Simulation summary

GGA-PBEsol predicts that Ga9Al17PbP18As9 (space group Imm2) has a cell length a of 11.76 angstrom, a unit cell dimension b of 11.79 angstrom and a c-axis lattice parameter of 16.69 angstrom. r²SCAN predicts that Y5Cu4Ga (space group P4/mmm) has a cell length a of 3.482 angstrom, a c-axis lattice parameter of 17.46 angstrom, a calculated density of 6.028 g/cm3, an average nearest-neighbor distance of 3.008 angstrom and a minimum nearest-neighbour distance of 2.996 angstrom. r²SCAN gives Y(La) in In8FeLa2 (space group No. 123) (on 1 of 8 sublattice sites) (remark: not the ground state) a cell length a of 4.724 angstrom, a c-axis lattice parameter of 12.40 angstrom, an average distance from the dopant site to its 13 nearest neighbors of 3.336 angstrom and a relative change in volume per atom of -0.914 %. r2SCAN+D3(BJ) gives W8Ta4PS19Se4 (space group No. 1) a cell length a of 9.110 angstrom, a unit cell dimension b of 9.124 angstrom and a c-axis lattice parameter of 10.19 angstrom. r²SCAN gives Al substituting for Fe (site 1 of 2) in Cs7Fe4F15 (space group P21/c) (1 in 8) a cell length a of 7.888 angstrom, a unit cell dimension b of 11.02 angstrom, a c-axis lattice parameter of 11.61 angstrom, an average distance from the dopant site to its 6 nearest neighbors of 1.828 angstrom and a relative change in volume per atom of -0.779 %. r²SCAN gives Ni2RhSc4 (space group No. 166) a cell length a of 4.450 angstrom, a c-axis lattice parameter of 21.79 angstrom, a calculated density of 5.335 g/cm3, an average nearest-neighbor distance of 2.713 angstrom and a minimum nearest-neighbour distance of 2.680 angstrom. r²SCAN predicts that Sn(Sb) (next to 1 Al and 3 In) in AlInAsSb (space group No. 160) (on 1 of 8 sublattice sites) has a cell length a of 4.311 angstrom, a c-axis lattice parameter of 42.99 angstrom, an average distance from the dopant site to its 4 nearest neighbors of 2.714 angstrom and a relative change in volume per atom of -0.233 %. r²SCAN gives B(C) in α-diniobium carbide (space group No. 62) (on 1 of 8 sublattice sites) a cell length a of 10.97 angstrom, a unit cell dimension b of 3.113 angstrom, a c-axis lattice parameter of 4.985 angstrom, an average distance from the dopant site to its 6 nearest neighbors of 2.233 angstrom and a relative change in volume per atom of 0.763 %. HSE predicts that TlK2Cl3 (space group No. 71) has a cell length a of 4.523 angstrom, a unit cell dimension b of 6.399 angstrom and a c-axis lattice parameter of 13.61 angstrom. r²SCAN predicts that Ga2Zn2MgBa (space group No. 164) has a cell length a of 4.399 angstrom and a c-axis lattice parameter of 7.910 angstrom. r²SCAN predicts that Pt(Mn) (11-fold site) in Mn2Ge (space group No. 194) (on 1 of 24 sublattice sites) has a cell length a of 4.272 angstrom, a c-axis lattice parameter of 5.330 angstrom, an average distance from the dopant site to its 11 nearest neighbors of 2.717 angstrom and a relative change in volume per atom of 1.978 %. r²SCAN predicts that Ag2SrSi2 (space group No. 139) has a cell length a of 4.388 angstrom and a c-axis lattice parameter of 10.49 angstrom. Experimentally, it has a = 4.38, c = 10.48 Å.